DFT results

Formula & Space group & System & Theory & Remark & Result & observed \\
\hline
K3YF6 & Fm-3m & - & r2SCAN & - & ΔE_f -3.5 eV per atom & - \\
Be3 Cd1 Te4 & I-42m, tetragonal & - & vdW-DF3-opt2 & - & D_calc 5.37 g/cm3; energy relative to competing phases 37 meV per atom & - \\
NiAs-type TiAs & - & - & r2SCAN & - & r2SCAN resistivity of a square wire of width 8 nm at 300 K 27.5 micro-ohm cm & - \\
Cd1 Pd2 Y1 & Fm-3m, cubic & - & r2SCAN & - & ΔE_f -0.7 eV per atom & - \\
C1 Cs1 F1 O3 Sn1 & P-6m2, hexagonal & - & r2SCAN & - & D_calc 4.47 g/cm3; energy relative to competing phases 145 meV per atom; cohesive energy 4.80 eV per atom & - \\
Pb1 Th1 & Fm-3m, cubic & - & r2SCAN & - & mean atomic volume 34 A^3/atom & Pb1 Th1 (I41/amd): volume 29.15 Å³/atom (diffraction) \\
C2 N4 Zr1 & C2/c, monoclinic & - & r2SCAN+rVV10 & - & magnetic moment 0.0 μ_B/atom & - \\
Ba1 Pb1 Sn1 & P3m1, trigonal & - & PBEsol, quasi-harmonic to first order & - & PBEsol coefficient of linear thermal expansion (CLTE) at 300 K, averaged over the three axes 15.2 10⁻⁶/K; average linear thermal expansion coefficient from 300 to 1000 K calculated with PBEsol 15.4 10⁻⁶/K; PBEsol Grüneisen parameter γ at 300 K 1.33 & - \\
Cl4 I1 Na1 & P4/mbm, tetragonal & - & r2SCAN & without LO-TO splitting & highest phonon wavenumber at q = 0 (without LO–TO splitting) 279 cm^-1 & - \\
Hg3 I2 Te2 & C2, monoclinic & - & r2SCAN+rVV10 & - & pressure dependence of the mean index of refraction d⟨n⟩/dP 107.89 10⁻³ per GPa; largest stress-optical coefficient 201.33 per TPa; maximum acousto-optic figure of merit M_2 for longitudinal waves 816.1 10⁻¹⁵ s³/kg; maximum Brillouin figure of merit n⁷p²/(ρv) 4244.4 10⁻⁹ m² s/kg & - \\
B1 Ir3 Rh1 & P3m1, trigonal & compare: mixture & LDA against the same mixture & - & formation energy with respect to competing phases (LDA) 64 meV per atom & - \\
C1 Nb2 S2 & R-3m, rhombohedral & - & r2SCAN+rVV10, from the optical spectrum & - & plasma frequency of the Drude term 2.11 eV & - \\
B1 Li4 N5 & Cmmm, orthorhombic & - & HSE06 & - & magnetic moment 0.0 μ_B/atom & - \\
Ag1 La4 Li1 O8 & Cmmm, orthorhombic & - & r2SCAN & - & DOS effective mass of electrons m_de 3.07 m₀; effective electron mass m_n* in the direction of lowest mass 0.81 m₀; CB to CB+1 separation ΔE at the CBM k-point 3.82 eV; DOS effective mass m_d* for holes 5.01 m₀; hole effective mass in the lightest direction 1.90 m₀; hole effective mass in the heaviest direction 3.14 m₀ & - \\
B2 Cs1 O6 Ta1 & Amm2, orthorhombic & - & r2SCAN, of the electrons alone, at long wavelengths & - & optical index n 1.804; birefringence magnitude 0.046 & - \\
Pb1 S3 Zr1 & Pnma, orthorhombic & - & PBEsol & - & ε_∞ 13.36; lowest optical phonon frequency ω_opt(Γ) 24 cm^-1; wavenumber of the highest vibrational mode at the Brillouin zone center with TO–LO splitting 397 cm^-1; mean wavenumber of the polar vibrational modes 96 cm^-1 & - \\